DFT results

According to PBEsol, infinite-layer SrCuO2 (P4/mmm) (-0.75% uniaxial strain along [001]) has a volume of 12.9 Å³ per atom.

At the r2SCAN level, PtSn4 (P3121) shows a volume of 24.3 Å³ per atom. Measurements on PtSn4 (Ccce) find a volume of 23.39 Å³/atom (diffraction).

According to rev-vdW-DF2, HfSnPtSe6 (hafnium tin platinum selenide) (R3) (under 1 GPa pressure) has a volume of 23.9 Å³ per atom.

According to PBEsol, the Fe-Ir-In compound FeIr4In3 (P4/mmm) (+1.2% equibiaxial strain in (001)) has a volume of 15.8 Å³ per atom.

According to MACE-MPA-0 (machine-learned potential), OsRu3Te4Se4 (C2/m) (ε_[100] = +0.75%, uniaxial) has a volume of 21.5 Å³ per atom.

According to r2SCAN, CsHgInF6 (cesium mercury indium fluoride) (P312) has a volume of 21.5 Å³ per atom.

At the HSE06 level, Ta2W2Co (I4/mmm) (remark: not the ground state) shows a volume of 15.9 Å³ per atom.

According to r2SCAN+D3(BJ), C7H3ClN2O2 (P-1) has a volume of 12.2 Å³ per atom. Experiment gives C7H3ClN2O2 (P-1) a volume of 12.91 Å³/atom (294 K, diffraction).

At the WC level, Sr2PtIn3Ga4 (P-4m2) shows a volume of 22.9 Å³ per atom.

According to PBEsol, Ti4CrN5 (I4/mmm) has a volume of 9.1 Å³ per atom.

According to MACE-MPA-0 (machine-learned potential), the Ag-Co-Al compound Ag2CoAl3 (P3m1) has a volume of 15.5 Å³ per atom.

According to PBE0, CrGaInScO6 (R3) has a volume of 10.9 Å³ per atom.

According to LDA, Zn3HgS3Te (P3m1) has a volume of 22.5 Å³ per atom.

According to PET-OMAD-S+D3(BJ) (machine-learned potential), C9H5N (P-1) has a volume of 10.5 Å³ per atom. Measurements on it find a volume of 11.57 Å³/atom (173 K, diffraction).

According to HSE06, Pd4Zr2HfGe2Si2 (Immm) has a volume of 16.4 Å³ per atom.

According to PET-OMat-S (machine-learned potential), the Rh-Ni-Al compound Rh3NiAl6 (Amm2) has a volume of 13.8 Å³ per atom.

At the AM05 level, Sn2Se (tin selenide) (P6_3/mmc) shows a volume of 25.6 Å³ per atom.

According to SOGGA11, Ca5Bi2O2 (calcium bismuth oxide) (P4/mmm) (+3.6% equibiaxial strain in (001)) has a volume of 27.2 Å³ per atom.

At the PBEsol level, CuPbSiP3 (Cm) shows a volume of 20.5 Å³ per atom.

According to SCAN, RbMgBiCl6 (rubidium magnesium bismuth chloride) (P312) (under 4.5 GPa pressure) has a volume of 26.4 Å³ per atom.

According to SevenNet-l3i5 (machine-learned potential), the Ru-Rh-Co compound Ru3RhCo6 (P3m1) has a volume of 12.5 Å³ per atom.

At the r2SCAN level, Mg2Ni2Si3 (C2/m) shows a volume of 13.9 Å³ per atom.

At the PBEsol level, Pb2ZnWO6 (lead zinc tungsten oxide) (I4/m) (under 3 GPa pressure) shows a volume of 12.4 Å³ per atom.

According to PET-MAD-S 1.6+D3(BJ) (machine-learned potential), layered CoLiO2 has a volume of 7.9 Å³ per atom. In the lab, it shows a volume of 8.04 Å³/atom (298 K, diffraction).

At the PBEsol level, Cd4SSe3 (Pmm2) shows a volume of 27.2 Å³ per atom.

At the r2SCAN level, AuCs5O2Te (P4/mmm) (ε_[001] = +1.5%, uniaxial) shows a volume of 39.5 Å³ per atom.

At the PET-OMAD-S (machine-learned potential) level, La2AsBi (Fd-3m) shows a volume of 32.3 Å³ per atom.

According to r2SCAN, CaIrO3-type MgGeO3 (-1% equibiaxial strain in (100)) has a volume of 8.9 Å³ per atom. As measured, unstrained MgGeO3 (C2/c) has a volume of 10.88 Å³/atom (293 K, diffraction).

According to PBEsol, RbCr5S8 (rubidium chromium sulfide) (C2/m) (+1% equibiaxial strain in (001)) has a volume of 18.4 Å³ per atom. In the lab, unstrained RbCr5S8 (C2/m) shows a volume of 18.40 Å³/atom (diffraction).

According to r2SCAN+rVV10, PbSrCu2Lu2S6 (Amm2) has a volume of 20.7 Å³ per atom.

At the PBEsol level, Hg2GeTe4 (I-4) shows a volume of 31.8 Å³ per atom.

At the PET-OMat-S (machine-learned potential) level, Zn3GeS2Se2 (Cmmm) shows a volume of 18.8 Å³ per atom.